First-principles data

* BeZnIBr3 [P1, no. 1]: HISS+SOC (remark: doubtful: it includes the strain energy of another functional's geometry) formation energy referenced to the I222 phases of BeZnI4 and BeZnBr4 1.288 meV/atom
* Al5AsSb4 [R3m], at 1.5 GPa: DFT-r2SCAN (remark: without LO-TO splitting) highest-frequency Γ mode without LO–TO splitting 370 cm^-1
* BaNbP2O8 [C2/m], +2.25% uniaxial strain along [100]: DFT-r2SCAN (remark: without LO-TO splitting) highest-frequency Γ mode without LO–TO splitting 1184 cm^-1
* Cd3Hg2Te5 [Imm2, no. 44]: DFT-PBEsol mean atomic volume 34 Å³/atom
* K2NiF4-type Ba2SnO4, (001) in-plane biaxial strain of +1.6%: rev-vdW-DF2 mean atomic volume 17 Å³/atom [experiment: unstrained Ba2SnO4 (I4/mmm): volume = 16.17 Å³/atom (diffraction)]
* In3AlAs4 [R3m]: GW (G₀W₀@r2SCAN) calculated smallest direct gap 0.875 eV
* Si7C [Pmm2, no. 25], uniaxial [010] strain of +2.4%: DFT (LDA) strain energy 4.946 meV/atom, uniaxial stress (tension positive) 3.958 GPa
* SrZnInGa2 [Imm2, no. 44]: PET-OMAD-S (machine-learned potential) bulk modulus B 50 GPa
* Cu2CdGeS2Se2 [Fmm2, no. 42]: DFT-HSE06 bulk modulus B 65 GPa
* Cu4P [I4/m], on the lattice of Cu4As: DFT-HSE06 (remark: without LO-TO splitting) highest-frequency Γ mode without LO–TO splitting 183 cm^-1
* vacancy-ordered double perovskite Cs2TeCl6 [Fm-3m, no. 225]: mBEEF mean atomic volume 34 Å³/atom [experiment: volume = 31.65 Å³/atom (diffraction)]
* Sc2AgAl [P4/mmm, no. 123], lattice fixed to that of Sc2CuAl: DFT-HSE06 calculated energy gap 0.0 eV
* CrTiHfN3 [Imm2, no. 44]: DFT-PBEsol mean atomic volume 10 Å³/atom
* Mg2SbN [R-3m, no. 166]: HSE12+SOC DOS within ~0.2 eV of EF 0.089 states/eV per atom
* Sn3PtS7Te [R3m, no. 160]: DFT-r2SCAN unit cell dimension a 7.582 angstrom, c-axis lattice parameter 17.68 angstrom, density ρ 5.112 g/cc, mean distance to the closest neighbouring atom 2.505 angstrom
* Sr4ZnO5 [I4/mmm, no. 139]: DFT-PBEsol me* 0.41 m0